Computed values

Q: What does r²SCAN+U give for Lu5Cr3O12 (Pmc21)?
A: The energy of formation is -3.3 eV/atom.

Q: What does r²SCAN+rVV10 give for HgMoTe (Fmmm)?
A: The volume is 26 Å³/atom.

Task: estimate the r²SCAN+U result for KV3O5 (P1).
Answer: density 4.19 g/cm³

Task: estimate the DFT-HSE06 result for PtBr4 (Fdd2).
Answer: computed least direct gap 0.73 eV

Q: What does r²SCAN+U+rVV10 give for FeGa2O4 (I41/amd)?
A: The energy of formation is -2.0 eV/atom.

Task: estimate the r²SCAN+rVV10 result for PbYO2Br (I4mm).
Answer: energy of formation -2.5 eV/atom

Q: What does r²SCAN+rVV10 give for Ca2Sc2CAs2 (I4/mmm)?
A: The net moment is 0.0 μB/atom.

Q: What does r²SCAN+U give for MnZrO3 (R3c)?
A: The net moment is 0.0 μB/atom.

Q: What does DFT-r2SCAN give for Nd2TiO5 (Pnma)?
A: The density is 5.83 g/cm³ and the energy above competing phases is -24 meV/atom.

Task: estimate the DFT-r2SCAN result for Cs2Li2Zn3Se5 (Cm).
Answer: density 4.60 g/cm³ and cohesive energy 2.93 eV/atom

Q: What does DFT-r2SCAN give for NaCuFe2S4 (Cm)?
A: The largest atomic moment is 3.36 μB, the magnetisation is 0.00 T and the lead of parallel spins over the best other order is -426 meV per magnetic atom.

Task: estimate the r²SCAN+rVV10 result for Cs2TlCuF6 (Cmmm).
Answer: volume 18 Å³/atom

Q: What does DFT-r2SCAN give for α-AgSbS2 (C2/c)?
A: The net moment is 0.0 μB/atom.

Q: What does r²SCAN+U give for MgMnCl4 (P2/m)?
A: The net moment is 0.0 μB/atom.

Q: What does DFT-r2SCAN give for NdAc (P4/mmm)?
A: The density is 7.67 g/cm³, the energy above competing phases is 22 meV/atom and the states at Fermi level is 1.29 per eV per atom.

Task: estimate the r²SCAN+rVV10 result for CsCrCl3 (P21/c).
Answer: volume 28 Å³/atom
When CsCrCl3 (P63mc) is measured, the volume is 28.38 Å³/atom (diffraction).

Task: estimate the DFT-PBE result for NaSr2IO6 (P21/c).
Answer: density 4.90 g/cm³, energy above competing phases -205 meV/atom and cohesive energy 4.21 eV/atom

Q: What does DFT-HSE06 give for PbThI6 (P-31c)?
A: The computed least direct gap is 3.21 eV.

Task: estimate the r²SCAN+rVV10 result for KNaIn2Po4 (P4/mcc).
Answer: net moment 0.0 μB/atom

Task: estimate the r²SCAN+rVV10 result for Sc2SnF8 (P4/nmm).
Answer: density 3.16 g/cm³ and cohesive energy 5.47 eV/atom

Q: What does DFT-r2SCAN give for Pd2MnSn (Fm-3m)?
A: The computed band gap is 0.0 eV.

Task: estimate the r²SCAN+U result for V5F12 (P312).
Answer: energy of formation -3.1 eV/atom

Task: estimate the DFT-r2SCAN result for GeP2 (Cmc21).
Answer: computed band gap 1.6 eV

Q: What does DFT-r2SCAN give for LiBa4B3N6 (R3m)?
A: The density is 4.54 g/cm³, the energy above competing phases is -7 meV/atom and the cohesive energy is 5.27 eV/atom.
In the lab, LiBa4B3N6 (cubic, Im-3m) shows a density of 4.564 g/cm³ (X-ray density).